{"formula": "SnSrN₂", "sg": "#122", "xc": "PBEsol", "m_e* [m₀]": 0.22}
{"formula": "Zn₂RhY₃", "sg": "#123", "xc": "PBEsol", "density of states N(E) averaged over approximately E_F ± 0.2 eV [states/eV per atom]": 0.736}
{"formula": "SnCdCu₂S₂Se₂", "sg": "#42", "xc": "SevenNet-0 (machine-learned potential)", "average volume per atom [Å³ per atom]": 23.5}
{"formula": "CuNaSe", "sg": "#63", "case": "under 8 GPa", "xc": "PET-MAD-S 1.6 (machine-learned potential)", "average volume per atom [Å³ per atom]": 17.6, "observed": "CuNaSe (P4/nmm) at ambient pressure: volume = 19.11 Å³/atom (diffraction)"}
{"formula": "Zn₄Ag₃Pt", "sg": "#123", "xc": "PBEsol", "density of states N(E) averaged over approximately E_F ± 0.2 eV [states/eV per atom]": 0.270}
{"formula": "In₇PAs₆", "sg": "#160", "case": "[112̄0] axis strained uniaxially by -1%", "xc": "r2SCAN", "average volume per atom [Å³ per atom]": 28.0}
{"formula": "ZrLu₃", "sg": "#221", "case": "using the Sc₃Zr cell parameters", "xc": "SOGGA", "remark": "without LO-TO splitting", "highest Γ-point phonon frequency [1/cm]": 151}
{"formula": "Ga₂YSi₂", "sg": "#164", "xc": "PBEsol", "average volume per atom [Å³ per atom]": 19.6}